Q: What does PBE give for rhombohedral SrPb₂Zr₂Nb₂O₁₂ [R3̄m]?
A: The atomic volume is 14.5 Å^3/atom.

Q: What does PBEsol give for trigonal Al₆N₅As [P3m1]?
A: The atomic volume is 12.3 Å^3/atom.

Q: What does PBE give for orthorhombic ordered BaZr₀.₅Ti₀.₅O₃ [Amm2] (-1% biaxial strain in the (100) plane)?
A: The atomic volume is 14.2 Å^3/atom.

Q: What does PET-OMat-S (machine-learned potential) give for Ag5CuSn2 [Pmm2]?
A: The atomic volume is 18.7 Å^3/atom.

When PtIn2 (Fm-3m) is measured, the volume is 21.37 Å³/atom (diffraction).
Q: What does r2SCAN give for PtIn2 [Fm-3m]?
A: The atomic volume is 21.9 Å^3/atom.

Experimentally, Mo4GaSe8 (F-43m) has a volume of 20.20 Å³/atom (100 K, diffraction).
Task: estimate the PBEsol result for cubic Mo₄GaSe₈ [F4̄3m].
Answer: atomic volume 19.9 Å^3/atom

In the lab, Au3Cd (P4/mmm) at ambient pressure shows a volume of 17.46 Å³/atom (diffraction).
Q: What does PBE give for cubic Au₃Cd [Pm3̄m] (at 3 GPa)?
A: The atomic volume is 18.2 Å^3/atom.

Task: estimate the r2SCAN result for orthorhombic ordered Hf₀.₅Zr₀.₅NbN₂ [Pmm2] (-1% biaxial strain in the (001) plane).
Answer: atomic volume 11.1 Å^3/atom

Q: What does PBEsol give for trigonal MgCdZnO₃ [P3m1] (-3% biaxial strain in the (0001) plane)?
A: The atomic volume is 10.3 Å^3/atom.

Q: What does PBE+U give for trigonal AgCdFeF₆ [P321]?
A: The atomic volume is 15.1 Å^3/atom.

Measurements on unstrained GaAs (F-43m) find a volume of 22.59 Å³/atom (diffraction).
Q: What does RPBE give for wurtzite GaAs [P63mc] (-0.75% biaxial strain in the (0001) plane)?
A: The atomic volume is 24.1 Å^3/atom.

Task: estimate the PET-OMat-S (machine-learned potential) result for cubic FePb₂TaO₆ [Fm3̄m] (-1% uniaxial strain along [001]) (remark: not the ground state).
Answer: atomic volume 12.6 Å^3/atom

Q: What does WC give for cubic Ni₄InBi [F4̄3m]?
A: The atomic volume is 14.3 Å^3/atom.

Task: estimate the MACE-MPA-0 (machine-learned potential) result for monoclinic InGaAlAs₃ [Cm].
Answer: atomic volume 25.4 Å^3/atom

In experiments on unstrained KNbO3 (P4mm), the volume is 12.98 Å³/atom (diffraction).
Task: estimate the PET-OMAD-S (machine-learned potential) result for rhombohedral KNbO3 [R3m] (+0.8% biaxial strain in the (0001) plane).
Answer: atomic volume 13.0 Å^3/atom

Q: What does PBE give for monoclinic CoNiGeSi [P2₁/m] (+1.5% uniaxial strain along [001])?
A: The atomic volume is 12.9 Å^3/atom.

Measurements on MoN (P63mc) find a volume of 10.01 Å³/atom (diffraction).
Task: estimate the r2SCAN result for δ1-MoN.
Answer: atomic volume 10.1 Å^3/atom

Task: estimate the PBE result for trigonal In₃Al₂BN₆ [P31m].
Answer: atomic volume 12.3 Å^3/atom

In the lab, Sn (Fd-3m) shows a volume of 34.19 Å³/atom (diffraction).
Q: What does LDA give for alpha-Sn?
A: The atomic volume is 33.0 Å^3/atom.

Q: What does PBE give for cubic Sr₂MnCoO₆ [Fm3̄m] (-2.4% uniaxial strain along [110])?
A: The atomic volume is 11.3 Å^3/atom.

Task: estimate the PBE result for Zr3Te2S [R32] (+1.6% biaxial strain in the (0001) plane).
Answer: atomic volume 22.5 Å^3/atom

Task: estimate the r2SCAN+rVV10 result for trigonal SnSSe [P3̄m1].
Answer: atomic volume 24.6 Å^3/atom

Q: What does LDA give for CdZnS2 [P3m1] (P3m1 order with 50% unlike pairs)?
A: The atomic volume is 21.5 Å^3/atom.

Task: estimate the PET-MAD-S 1.6 (machine-learned potential) result for hexagonal Pd₂Na [P6₃/mmc] (+1.2% biaxial strain in the (0001) plane).
Answer: atomic volume 18.0 Å^3/atom

Q: What does PBEsol give for hexagonal ordered YIn₀.₅Ga₀.₅O₃ [P6̄m2]?
A: The atomic volume is 13.4 Å^3/atom.

Task: estimate the PBE result for rhombohedral Ge₅Si₉ [R3m] (+0.75% uniaxial strain along [0001]).
Answer: atomic volume 21.6 Å^3/atom

Q: What does PBE+D3(BJ) give for monoclinic Mo₃ReS₇Te [Cm] (+0.75% biaxial strain in the (100) plane)?
A: The atomic volume is 18.1 Å^3/atom.

Task: estimate the PBE result for SnGeTe4 [Cmmm].
Answer: atomic volume 34.1 Å^3/atom

Q: What does PET-OMat-S (machine-learned potential) give for HfZr [Pm-3m]?
A: The atomic volume is 22.5 Å^3/atom.

Q: What does PBE give for rhombohedral TiVO₃ [R3c] (-1% biaxial strain in the (10-10) plane)?
A: The atomic volume is 10.2 Å^3/atom.

As measured, CaZn2P2 (P-3m1) has a volume of 19.31 Å³/atom (diffraction).
Q: What does MACE-MPA-0+D3(BJ) (machine-learned potential) give for CaZn2P2 [P-3m1]?
A: The atomic volume is 18.6 Å^3/atom.

Q: What does PBEsol give for tetragonal ordered PbS₀.₂Te₀.₈ [I4/mmm]?
A: The atomic volume is 32.0 Å^3/atom.